Computed values

Crystal  Space group  Case  Method  Remark  Result  observed
MnTe3  P2_1/m  -  rev-vdW-DF2  -  density of electronic states g(E) within roughly 0.2 eV on either side of the Fermi level 0.554 states/eV per atom; spin polarisation near the Fermi level 16.42 %; largest on-site spin moment 2.622 μB  -
TiCu2Al  P4/mmm  -  DFT-r2SCAN  -  density of electronic states g(E) within roughly 0.2 eV on either side of the Fermi level 0.463 states/eV per atom; Fermi-surface average of v_F 5.909 10⁵ m/s; spin polarisation near the Fermi level 9.98 %; largest on-site spin moment 0.762 μB  -
Au2Ca5  C2/c  -  DFT-r2SCAN  -  atomic volume 32 Å3/atom  volume = 31.50 Å³/atom (diffraction)
Y2RePt3Si4  P-4m2  -  HSE12s  -  atomic volume 17 Å3/atom  -
V3WGe8  Immm  -  DFT-r2SCAN  -  formation energy 0.0 eV/atom  -
SiSSe  P2  on the lattice of GeSSe  rev-vdW-DF2  doubtful: it relaxed to a cell whose proportions differ from the given one's by over 8%  bulk modulus K 23 GPa  -
Al5Pt4Ta  P4/mmm  -  r²SCAN-L  -  density of electronic states g(E) within roughly 0.2 eV on either side of the Fermi level 0.403 states/eV per atom  -
α-PbO2-type tin dioxide  -  ε_[001] = +2.4%, uniaxial  DFT-PBEsol  -  50th-percentile optical transition energy 7.937 eV; elastic strain energy 4.400 meV/atom; tension-positive uniaxial stress 5.112 GPa  -